Bi2MgTe4 (R-3m) by r2SCAN shifted to the HSE06 gap+SOC → refractive index at 589 nm (across c) 4.90, refractive index at 589 nm (along c) 5.77
MnNbOF₅·4H₂O (P2₁, monoclinic) by r2SCAN+U+rVV10 shifted to the HSE06 gap → refractive index at 589 nm (at 18° from a) 1.52, refractive index at 589 nm (along b) 1.54, refractive index at 589 nm (at 36° from c) 1.66
Ag₃PO₄ (C2/c, monoclinic) by r2SCAN shifted to the HSE06 gap → refractive index at 589 nm (at 51° from a) 2.07, refractive index at 589 nm (along b) 2.10, refractive index at 589 nm (at 25° from c) 2.12 [expt.: Ag3PO4 (cubic H2_1, P-43n): refractive index 1.975 (at 589 nm)]
BaCe2ZnN4 (Cmcm) by r2SCAN shifted to the HSE06 gap → refractive index at 589 nm (along a) 3.22, refractive index at 589 nm (along b) 3.17, refractive index at 589 nm (along c) 3.15
KAs₄O₆N₃ (P6/mmm, hexagonal) by r2SCAN shifted to the HSE06 gap → refractive index at 589 nm (across c) 1.87, refractive index at 589 nm (along c) 2.02
AlNd₃S₆ (Cmc2₁, orthorhombic) by r2SCAN+rVV10 shifted to the HSE06 gap → refractive index at 589 nm (along a) 2.54, refractive index at 589 nm (along b) 2.48, refractive index at 589 nm (along c) 2.52
MnC₂O₆ (R3̄, rhombohedral) by r2SCAN+U+rVV10 shifted to the HSE06 gap → refractive index at 589 nm (across c) 2.52, refractive index at 589 nm (along c) 1.94
BiMgO2F (P4mm) by r2SCAN shifted to the HSE06 gap+SOC → refractive index at 589 nm (across c) 2.09, refractive index at 589 nm (along c) 1.91
CaGeCl4 (C2) by r2SCAN+rVV10 shifted to the HSE06 gap → refractive index at 589 nm (nearly perpendicular to the bc plane) 1.90, refractive index at 589 nm (along b) 1.95, refractive index at 589 nm (at 8° from c) 2.00
AgKTeF₆ (P3, trigonal) by r2SCAN shifted to the HSE06 gap → refractive index at 589 nm (across c) 1.67, refractive index at 589 nm (along c) 1.59
BiScP₂O₈ (P3̄m1, trigonal) by r2SCAN shifted to the HSE06 gap → refractive index at 589 nm (across c) 1.89, refractive index at 589 nm (along c) 1.93
Y₆Sr₂BaO₁₂ (P6̄, hexagonal) by r2SCAN shifted to the HSE06 gap → refractive index at 589 nm (across c) 1.95, refractive index at 589 nm (along c) 1.96
HgSr₂O₂Br₂ (C2/m, monoclinic) by r2SCAN shifted to the HSE06 gap → refractive index at 589 nm (along b) 1.91, refractive index at 589 nm (perpendicular to the ab plane) 1.93, refractive index at 589 nm (along a) 2.00
LiTlCl4 (C2/m) by r2SCAN+rVV10 shifted to the HSE06 gap → refractive index at 589 nm (at 55° from a) 1.94, refractive index at 589 nm (along b) 1.96, refractive index at 589 nm (at 28° from c) 2.09
K₂PdC₄N₄ (P2₁/c, monoclinic) by r2SCAN shifted to the HSE06 gap → refractive index at 589 nm (at 32° from a) 1.47, refractive index at 589 nm (at 29° from c) 1.71, refractive index at 589 nm (along b) 1.73
Ca₃Sr₅Te₈ (R3̄m, rhombohedral) by r2SCAN+rVV10 shifted to the HSE06 gap → refractive index at 589 nm (across c) 2.54, refractive index at 589 nm (along c) 2.55
NpAcO₄ (C2/c, monoclinic) by r2SCAN shifted to the HSE06 gap → refractive index at 589 nm (at 54° from c) 1.97, refractive index at 589 nm (along b) 2.17, refractive index at 589 nm (at 14° from a) 2.27
Mo₂TiBa₃O₉ (C2, monoclinic) by r2SCAN+U shifted to the HSE06 gap → refractive index at 589 nm (at 39° from a) 1.08, refractive index at 589 nm (along b) 2.19, refractive index at 589 nm (at 38° from c) 2.29
C₁₈H₁₅ClO₄ (P2₁, monoclinic) by r2SCAN+rVV10 shifted to the HSE06 gap → refractive index at 589 nm (perpendicular to the bc plane) 1.68, refractive index at 589 nm (along b) 1.73, refractive index at 589 nm (along c) 1.87
TaCa₂K₃O₆ (C2/m, monoclinic) by r2SCAN shifted to the HSE06 gap → refractive index at 589 nm (perpendicular to the ab plane) 1.81, refractive index at 589 nm (along b) 1.85, refractive index at 589 nm (along a) 1.85
C12H9NO4S2 (P-1) by r2SCAN+rVV10 shifted to the HSE06 gap → refractive index at 589 nm (at 46° from c) 1.71, refractive index at 589 nm (at 45° from a) 1.90, refractive index at 589 nm (at 7° from b) 1.94
C₁₂H₁₈Cl₂N₂O₂ (P1̄, triclinic) by r2SCAN+rVV10 shifted to the HSE06 gap → refractive index at 589 nm (at 33° from b) 1.56, refractive index at 589 nm (at 18° from c) 1.84, refractive index at 589 nm (at 40° from a) 1.86
MnCsTe₂ (C2/m, monoclinic) by r2SCAN+rVV10 shifted to the HSE06 gap → refractive index at 589 nm (at 12° from a) 2.18, refractive index at 589 nm (along b) 2.66, refractive index at 589 nm (at 31° from c) 2.70
Ag3US4 (P2/c) by r2SCAN shifted to the HSE06 gap → refractive index at 589 nm (at 8° from c) 2.96, refractive index at 589 nm (along b) 3.21, refractive index at 589 nm (nearly perpendicular to the bc plane) 3.21
Co₃NbP₄O₁₆ (Pm, monoclinic) by r2SCAN+U shifted to the HSE06 gap → refractive index at 589 nm (at 43° from a) 1.88, refractive index at 589 nm (at 26° from b) 1.96, refractive index at 589 nm (at 34° from c) 2.11
SnP₂S₆ (R3, rhombohedral) by r2SCAN+rVV10 shifted to the HSE06 gap → refractive index at 589 nm (across c) 2.88, refractive index at 589 nm (along c) 2.52
Cs2TlIF2 (P4/mmm) by r2SCAN+rVV10 shifted to the HSE06 gap → refractive index at 589 nm (across c) 1.83, refractive index at 589 nm (along c) 2.02
MgK₂Te₂ (Ibam, orthorhombic) by r2SCAN+rVV10 shifted to the HSE06 gap → refractive index at 589 nm (along a) 2.19, refractive index at 589 nm (along b) 2.18, refractive index at 589 nm (along c) 2.23
Y₃NS₃ (P2₁/c, monoclinic) by r2SCAN shifted to the HSE06 gap → refractive index at 589 nm (along b) 2.48, refractive index at 589 nm (at 46° from a) 2.51, refractive index at 589 nm (at 30° from c) 2.53
TiMnO₃ (Cmcm, orthorhombic) by r2SCAN+U shifted to the HSE06 gap → refractive index at 589 nm (along a) 1.86, refractive index at 589 nm (along b) 2.03, refractive index at 589 nm (along c) 1.88 [expt.: TiMnO3 (trigonal, R-3): refractive index 2.47 (single crystal, at 589 nm, in the basal plane), refractive index 2.2 (single crystal, at 589 nm, along c)]
Sc₂Na₂TeS₆ (C2/m, monoclinic) by r2SCAN shifted to the HSE06 gap → refractive index at 589 nm (perpendicular to the ab plane) 2.63, refractive index at 589 nm (along a) 3.15, refractive index at 589 nm (along b) 3.21
CdSe (P4₂/mnm, tetragonal) by r2SCAN+rVV10 shifted to the HSE06 gap → refractive index at 589 nm (across c) 2.62, refractive index at 589 nm (along c) 2.69 [expt.: CdSe (P63mc): refractive index 2.5502 (at 1000 nm, in the basal plane, minimum deviation in a prism), refractive index 2.4858 (at 2120 nm, along c)]